Simulation summary

PbBeF4 (space group P3221) by GGA-PBE → volume 17.3 Å³ per atom [experiment: PbBeF4 (Pnma): volume = 12.91 Å³/atom (diffraction)]
Sb$_2$O$_3$ (antimony sesquioxide) (space group #45) by HSE06 hybrid DFT → theoretical band gap 2.95 eV [experiment: Sb2O3 (senarmontite, Fd-3m): band gap = 4.2 eV]
rucklidgeite (Bi$_2$PbTe$_4$) (space group #166) by r2SCAN+rVV10 → volume 34.6 Å³ per atom
H$_2$OSi (space group #11) by r2SCAN+D4 → density 1.51 g/cm³, energy above competing phases 80 meV/atom
Cl$_5$N$_3$RbRe (space group #71) by r2SCAN+rVV10 → theoretical least direct gap 0.99 eV
Cl$_3$Ir$_2$RhTe$_3$ (space group #12) by HSE06 hybrid DFT → theoretical least direct gap 1.90 eV
ReNi2Os (space group Pmmn) by r2SCAN meta-GGA → shear modulus 114 GPa, Young's modulus 305 GPa
BiTeTh$_2$ (space group #225) by r2SCAN meta-GGA → density 11.21 g/cm³, energy above competing phases 22 meV/atom, cohesive energy 5.08 eV/atom, states at Fermi level 0.62 per eV per atom
Pd$_3$PtSn$_2$Tm$_2$ (space group #160) by GGA-PBE → bulk modulus 115 GPa
ilmenite-type calcium metaplumbate(0001) surface, against: water by r2SCAN meta-GGA → semilocal ionisation energy 4.71 eV, semilocal electron affinity 2.63 eV
Ta$_3$Te (space group #223) by GGA-PBE → net magnetic moment 0.00 μB per atom
HfMnP (space group P-62m) by GGA-PBEsol → volume 13.6 Å³ per atom
CsLuTa2O7 (space group R3) by r2SCAN meta-GGA → net magnetic moment 0.00 μB per atom
NdAg5As2 (space group P4/nmm) by r2SCAN meta-GGA (remark: 4f moments left out) → net magnetic moment 0.00 μB per atom
orthorhombic perovskite O$_3$OsSr by r2SCAN meta-GGA → density 8.78 g/cm³, energy above competing phases 68 meV/atom, cohesive energy 5.62 eV/atom, states at Fermi level 0.22 per eV per atom
BF$_6$Mn (space group #2) by r2SCAN+U+rVV10 (remark: the magnetic order is undecided) → net magnetic moment 0.50 μB per atom
B$_4$Fe$_4$La (space group #86) by GGA-PBE → formation energy -0.42 eV per atom
Fe$_6$Sn$_6$Zr (space group #191) by GGA-PBE → volume 17.1 Å³ per atom
LaTaO$_4$ (lanthanum orthotantalate) (space group #141) by r2SCAN meta-GGA → theoretical band gap 5.04 eV
Li$_3$Mg$_2$O$_6$Ta (space group #70) by r2SCANh → formation energy -2.80 eV per atom
Bi$_2$OS$_2$ (space group #129) by rev-vdW-DF2 → exfoliation energy 36.0 meV/Å²
Fe$_2$V$_4$O$_{13}$ (iron tetrapolyvanadate) (space group #14) by r2SCAN+U → density 3.10 g/cm³, energy above competing phases -16 meV/atom [experiment: Fe2V4O13 (phase not stated): density = 3.12 g/cm³ (crystalline phase)]
CPS$_2$U$_4$ (space group #166) by r2SCAN meta-GGA (remark: the magnetic order is undecided) → largest atomic moment 2.20 μB, magnetisation 0.05 T, size of the spin polarisation at Fermi level 25 %, lead of parallel spins over the best other order 0.0 meV per magnetic atom
Ge$_4$Li$_2$Mn$_4$Th (space group #139) by r2SCAN meta-GGA → net magnetic moment 0.00 μB per atom
KNaPtS$_2$ (space group #36) by r2SCAN+rVV10 → net magnetic moment 0.00 μB per atom
CoH$_3$Li (space group #221) by r2SCAN meta-GGA → density 3.42 g/cm³, cohesive energy 2.90 eV/atom, states at Fermi level 0.06 per eV per atom
CsMoP$_2$Se$_7$ (space group #5) by r2SCAN meta-GGA → theoretical band gap 1.05 eV
CoFeIr (space group #107) by GGA-PBE → net magnetic moment 0.00 μB per atom
Fe$_2$LiO$_6$Os (space group #146) by HSE06 hybrid DFT → net magnetic moment 0.30 μB per atom
Ba$_2$BeH$_6$ (space group #121) by r2SCAN meta-GGA → volume 16.5 Å³ per atom
Ag$_2$BiS$_4$Y (space group #166) by r2SCAN meta-GGA → volume 21.8 Å³ per atom
ferruccite (sodium borofluoride) by PBE0 → net magnetic moment 0.00 μB per atom